Li4CoMnO6 in C2 by DFT-HSE06 => calculated minimum direct band gap 2.99 eV
ordered In₁.₇₅Ga₀.₂₅O₃ in C2/c by GW (G0W0@r2SCAN) => calculated minimum direct band gap 2.99 eV, quasi-particle pole strength at the valence band top 0.76, quasiparticle weight at the conduction band minimum 0.84, calculated Eg (with SOC) 2.95 eV, calculated direct gap Eg,dir with spin-orbit coupling included 2.99 eV
Al₂H₃O₇V in C2/m by DFT-HSE06 => calculated minimum direct band gap 5.26 eV, calculated Eg (with SOC) 5.19 eV
sulvanite-type Cu₃Se₄Ta by DFT-HSE06 => calculated minimum direct band gap 3.03 eV, calculated Eg (with SOC) 2.43 eV, calculated direct gap Eg,dir with spin-orbit coupling included 3.01 eV [experiment: band gap = 2.43 eV (powder, optical absorption)]
Cl₈Li₂MnTl in P-1 by DFT-HSE06 => calculated minimum direct band gap 2.11 eV, calculated Eg (with SOC) 1.94 eV
Er₂Se₄Sr in Pnma by DFT-HSE06 (remark: 4f levels left out) => calculated minimum direct band gap 2.16 eV
Ba₂HfMgS₅ in Cmc2₁ by DFT-HSE06 => calculated minimum direct band gap 2.22 eV, calculated Eg (with SOC) 2.09 eV, calculated direct gap Eg,dir with spin-orbit coupling included 2.20 eV
Li₄Pa₃Se₈ in R-3m by DFT-HSE06 => calculated minimum direct band gap 2.07 eV